DFT results

Q: What does MS2 give for hexagonal Pr3Ga3Ge2O10S3 in P-62c?
A: The formation energy is -2.20 eV per atom.

As measured, Pb7Bi4Se13 (C2/m) has a = 13.991, b = 4.262, c = 23.432 Å (300 K, on the paper's own axes).
Task: estimate the optB88-vdW result for monoclinic Pb7Bi4Se13 in C2/m.
Answer: lattice constant a 14.255 Å, lattice constant b 4.272 Å, lattice constant c 23.826 Å and cell angle β 96.82 degrees

As measured, KHF2 (I4/mcm) has a = 5.668, c = 6.801 Å (X-ray diffraction).
Task: estimate the DFT-PBE result for alpha-potassium bifluoride in I4/mcm.
Answer: lattice constant a 5.749 Å and lattice constant c 6.925 Å

Measurements on BaHgSe2 (Pmc21) find a band gap of 1.56 eV (optical diffuse reflectance spectroscopy).
Task: estimate the evGW0 result for BaHgSe2 in Pmc21 (on the r2SCAN+rVV10 structure).
Answer: computed band gap 1.99 eV